Simulation summary

C7H5BrO2 [P21] by r2SCAN+D3(BJ) => CBM effective mass 3.99 m₀
Pd2PtYb [P4/mmm], +1.6% biaxial strain parallel to (001) by HSE06 => theoretical E_gap 0.00 eV
In5Ga3As8 [C2/m] by r2SCAN+SOC (remark: doubtful) => DOS within ~0.4 eV of EF 0.456 states/eV per atom
AuCu4Rh [Pmmm] by HSE06 => DOS within ~0.2 eV of EF 0.368 states/eV per atom
AuLuPd3 [P-1] by r2SCAN+D3(BJ) (remark: doubtful: it includes the strain energy of another functional's geometry) => E − E(Cm ordering) 13.24 meV per atom
Cu4Ni [I4/mmm] by PBEsol => theoretical E_gap 0.00 eV [measured: Cu0.8Ni0.2 (alloy): band gap 0 eV (metallic, no gap)]
Mg4SeTe4Zn [Imm2] by PET-OMat-S (machine-learned potential) => volume 31.9 Å^3/atom
tetragonal O3SrTi [I4/mcm] by rigid-ion Morse (force field) (remark: doubtful) => volume 12.1 Å^3/atom [measured: volume 11.84 Å³/atom (diffraction)]
InPd4 [Imma], using the Au4In cell parameters by r²SCAN => average nearest-neighbour interatomic distance 2.845 Å, average distance from the Pd site to its first coordination shell 2.990 Å
FH7Lu8O8 [R3m], at 5 GPa by r2SCAN+SOC => volume 11.4 Å^3/atom
As4BeMgSi2 [I-4], -1% biaxial strain parallel to (001) by r²SCAN => direction-averaged hole mass mh (harmonic mean) 0.278 m₀, ΔE vs. the undeformed cell 1.560 meV per atom, ⟨σ∥⟩ (tension positive) -1.177 GPa
In4MgMnSe8 [R3m] by PBEsol (remark: not the ground state) => volume 25.4 Å^3/atom